Q: What does DFT (PBEsol) give for ZrCu2Sn [Fm-3m] (remark: without LO-TO splitting)?
A: The ω_max(Γ) is 177 cm^-1.

Task: estimate the DFT (PBEsol) result for RaZrO3 [Pm-3m] (remark: without LO-TO splitting).
Answer: ω_max(Γ) 458 cm^-1

Task: estimate the DFT (PBEsol) result for intermetallic BaCuZnAl [R3m, No. 160] (remark: without LO-TO splitting).
Answer: ω_max(Γ) 311 cm^-1

Q: What does DFT (PBEsol) give for ordered Hf0.5Ti0.5Al3 [P4/mmm, No. 123] (remark: without LO-TO splitting)?
A: The ω_max(Γ) is 338 cm^-1.

Q: What does Stillinger-Weber (force field) give for ordered Hg0.75Zn0.25S0.75Se0.25 [P3m1, No. 156] (remark: without LO-TO splitting)?
A: The ω_max(Γ) is 440 cm^-1.

Q: What does HSE06 hybrid DFT give for VIr2Zn [P4/mmm] (-2% biaxial strain in the (001) plane) (remark: without LO-TO splitting)?
A: The ω_max(Γ) is 313 cm^-1.

Task: estimate the DFT (PBEsol) result for intermetallic Mo4W5 [P-3m1, No. 164] ([1-100], [0001] shear strain component = +1.5%) (remark: without LO-TO splitting).
Answer: ω_max(Γ) 256 cm^-1

When unstrained LaCuO2 (3-layer polytype, R-3m) is measured, the highest zone-centre phonon is 652 cm⁻¹ (powder, Raman).
Task: estimate the r2SCAN meta-GGA result for delafossite LaCuO2 ((0001) biaxial strain, ε_∥ = +2.4%, ε_⊥ = 0) (remark: without LO-TO splitting).
Answer: ω_max(Γ) 627 cm^-1

Q: What does BEEF-vdW give for ZrRuRhGa [F-43m] (remark: without LO-TO splitting)?
A: The ω_max(Γ) is 205 cm^-1.

Q: What does optPBE-vdW give for InGa4N2As3 [R3m, No. 160] (P = 6 GPa) (remark: without LO-TO splitting)?
A: The ω_max(Γ) is 606 cm^-1.

In the lab, Si0.75Ge0.25 (diamond-type random alloy, Fd-3m) shows a highest zone-centre phonon of 502 cm⁻¹ (film, 300 K, Raman scattering).
Q: What does GFN1-xTB (tight binding) give for GeSi3 [I-42d] (+3% uniaxial strain along [100], other dimensions held) (remark: without LO-TO splitting)?
A: The ω_max(Γ) is 410 cm^-1.

Task: estimate the DFT (PBEsol) result for LiAgGa2Te4 (lithium silver gallium telluride) [I-4, No. 82] (+2.4% [110] uniaxial strain) (remark: without LO-TO splitting).
Answer: ω_max(Γ) 319 cm^-1

Q: What does DFT (PBEsol) give for CsGaH2 [Cmcm] (remark: without LO-TO splitting)?
A: The ω_max(Γ) is 1591 cm^-1.

Q: What does DFT (PBEsol) give for ordered Ba3Mg0.5Zn0.5Se4 [R32, No. 155] (remark: without LO-TO splitting)?
A: The ω_max(Γ) is 366 cm^-1.

Task: estimate the r2SCAN meta-GGA result for In3NP2 [C222, No. 21] (remark: without LO-TO splitting).
Answer: ω_max(Γ) 473 cm^-1

Q: What does DFT (PBEsol) give for B19 WIr [Pmma] (-0.8% biaxial strain in the (001) plane) (remark: without LO-TO splitting)?
A: The ω_max(Γ) is 195 cm^-1.

Task: estimate the r2SCAN meta-GGA result for intermetallic HfFeGa5 [P4/mmm, No. 123] (under uniaxial strain of -3.6% in the [100] direction, other dimensions fixed) (remark: without LO-TO splitting).
Answer: ω_max(Γ) 342 cm^-1

Task: estimate the r2SCAN meta-GGA result for Zr3NiO (zirconium nickel oxide) [Cmcm, No. 63] (+1.5% isotropic strain within the (010) plane) (remark: without LO-TO splitting).
Answer: ω_max(Γ) 411 cm^-1

Task: estimate the DFT-LDA result for AlSiCN [P3m1] (-2.4% biaxial strain in the (0001) plane) (remark: without LO-TO splitting).
Answer: ω_max(Γ) 858 cm^-1

Q: What does DFT (PBEsol) give for MgPb3SnS5 (magnesium lead tin sulfide) [R3m, No. 160] (under uniaxial strain of -3.6% in the [0001] direction, other dimensions fixed) (remark: without LO-TO splitting)?
A: The ω_max(Γ) is 279 cm^-1.

Q: What does r2SCAN meta-GGA give for Sr4SnTe5 (strontium tin telluride) [I4/mmm, No. 139] (+0.75% [001] uniaxial strain) (remark: without LO-TO splitting)?
A: The ω_max(Γ) is 137 cm^-1.

Q: What does HSE06+D3(BJ) give for ZrOHI [R-3m, No. 166] (P = 4 GPa) (remark: without LO-TO splitting)?
A: The ω_max(Γ) is 1381 cm^-1.

Q: What does PET-OMat-S (machine-learned potential) give for intermetallic Cu2Co2PtNi [P4/mmm, No. 123] (remark: without LO-TO splitting)?
A: The ω_max(Γ) is 266 cm^-1.

Task: estimate the r2SCAN meta-GGA result for Cs2KRhCl6 (cesium potassium rhodium chloride) [Fm-3m, No. 225] (remark: without LO-TO splitting).
Answer: ω_max(Γ) 320 cm^-1

Q: What does SevenNet-l3i5+D3(BJ) (machine-learned potential) give for LaInCu2O4 (lanthanum indium copper oxide) [P-3m1, No. 164] (remark: without LO-TO splitting)?
A: The ω_max(Γ) is 722 cm^-1.

Q: What does r2SCAN+rVV10 give for ordered Sb2Se0.5S0.5 [P-1, No. 2] (remark: without LO-TO splitting)?
A: The ω_max(Γ) is 310 cm^-1.

Q: What does PET-OMat-S (machine-learned potential) give for LuMgNO [P4/mmm, No. 123] (fixed LuFeNO cell) (remark: without LO-TO splitting)?
A: The ω_max(Γ) is 552 cm^-1.

Task: estimate the DFT (PBEsol) result for Ba2Ag5LaSe5S [Cm] (remark: without LO-TO splitting).
Answer: ω_max(Γ) 230 cm^-1

Q: What does MACE-MPA-0 (machine-learned potential) give for Ge4PbC3 [P3m1, No. 156] (remark: without LO-TO splitting)?
A: The ω_max(Γ) is 617 cm^-1.

Q: What does PET-MAD-S 1.6 (machine-learned potential) give for GaAl3As3Bi [Pmm2, No. 25] (remark: without LO-TO splitting)?
A: The ω_max(Γ) is 370 cm^-1.

Q: What does r2SCAN+D3(BJ) give for orthorhombic ZnSiN2 (-1% isotropic strain within the (001) plane) (remark: without LO-TO splitting)?
A: The ω_max(Γ) is 966 cm^-1.

Q: What does DFT-LDA give for Sn2TiSe4Te2 [C2/m, No. 12] (P = 6 GPa) (remark: without LO-TO splitting)?
A: The ω_max(Γ) is 280 cm^-1.